DFT results

zinc-blende BeSe (F-43m)
functional: PBEsol
volume: 17.0 Å³/atom

VW2NbSi8 (P4/mmm)
functional: r²SCAN
ρ: 7.548 g/cc
⟨dNN⟩: 2.578 Å
unit cell dimension a: 3.203 Å
unit cell dimension c: 15.79 Å
average nearest-neighbor distance at the 10-coordinate Nb site: 2.668 Å

ZnMg3O4 (Pmmm, orthorhombic)
functional: PET-OMAD-S (machine-learned potential)
average κL at 300 K: 16.85 W/m·K
κl,avg (300 K, no isotope scattering): 17.40 W/m·K

Rb2NaRhI2Br4 (C2/m)
functional: r²SCAN
volume: 35.5 Å³/atom

Cd2CaAs2 (P-3m1, trigonal)
functional: PBEsol
stiffness matrix element C33: 87.47 GPa
stiffness matrix element C44: 28.28 GPa
Poisson's ratio from the Hill-averaged bulk and shear moduli: 0.262
polycrystalline longitudinal sound velocity: 4.104 km/s
S-wave velocity of the polycrystalline material: 2.331 km/s
ΘD (elastic): 269.4 K

SnGeSi6 (R3)
functional: GFN1-xTB (tight binding)
calculated band gap Eg: 0.00 eV

Ga3In2P2Sb3 (R3m, rhombohedral)
functional: PBEsol
remark: without LO-TO splitting
highest optical phonon frequency at Γ: 335 cm-1

Pd2Ti (Immm, orthorhombic)
functional: LDA
remark: doubtful: it includes the strain energy of another functional's geometry
ΔEf: -0.65 eV/atom

In2AsSb (P4/nmm, tetragonal)
functional: PBEsol
ΔEf: 0.01 eV/atom

YIn3Sb2Te6 (Cm, monoclinic)
functional: PBEsol
hole conductivity effective mass (directional harmonic mean): 0.426 m_0
VRH shear modulus G: 15.73 GPa
Young's modulus (Voigt–Reuss–Hill average): 40.66 GPa
frequency of the highest optical mode at Γ in the computed cell: 160.0 cm-1
ΔE_mix vs. R3m InYTe2 and R3m InSbTe2: 10.52 meV per atom
Poisson's ratio from the Hill-averaged bulk and shear moduli: 0.292

tetragonal WO3 (P4/nmm, tetragonal), -1.2% (100) biaxial strain
functional: MS-PBEl
volume: 14.1 Å³/atom
measured: unstrained WO3 (P4/nmm): volume = 13.83 Å³/atom (diffraction)

Ga4Co3Mn (P4/mmm, tetragonal)
functional: PET-OMat-S (machine-learned potential)
remark: without LO-TO splitting
highest optical phonon frequency at Γ: 248 cm-1

AuPdSc2 (P4/mmm, tetragonal)
functional: PBEsol
ΔEf: -0.85 eV/atom

ScGdO3 (Pnma, orthorhombic), under uniaxial strain of +1% in the [100] direction
functional: r²SCAN
remark: without LO-TO splitting
highest optical phonon frequency at Γ: 658 cm-1
measured: unstrained ScGdO3 (Pnma): highest zone-centre phonon = 669 cm⁻¹ (single crystal, polarized Raman scattering at room temperature)

Hf2CuC (P63/mmc)
functional: PBEsol
volume: 15.0 Å³/atom

Ir3Fe (P4/mmm, tetragonal), +3.6% biaxial strain in (110), no Poisson relaxation
functional: LDA
density of states N(E) averaged over approximately EF ± 0.4 eV: 1.163 states/eV per atom
maximum local spin moment: 2.615 Bohr magnetons